First-principles data

At the GGA-PBEsol level, HfRuSi [F-43m] (constrained to the HfCoSi lattice) shows a nearest-neighbor distance averaged over all atoms of 2.476 Å and a ⟨d⟩ from the Ru site to its 8 NNs of 2.476 Å. According to PET-MAD-S 1.6+D3(BJ) (machine-learned potential), Al4TeSe2S [P3m1] (on the lattice of Ga4TeSe2S) has a minimum optical phonon frequency ω_min at the Γ point (imaginary modes negative) of 24.56 cm^-1. At the HSE03 level, ZrTiO4 [I-4m2] shows a theoretical min. direct gap of 3.810 eV. Experiment gives ZrTiO4 (alloy, Pbcn) a band gap of 3.65 eV (diffuse reflectance at room temperature). At the GW (G₀W₀@PBE) level, AlAs [F-43m] (on the lattice of AlP) shows a theoretical band gap of 1.91 eV. As measured, unstrained AlAs (zincblende, F-43m) has a band gap of 2.15 eV (298 K).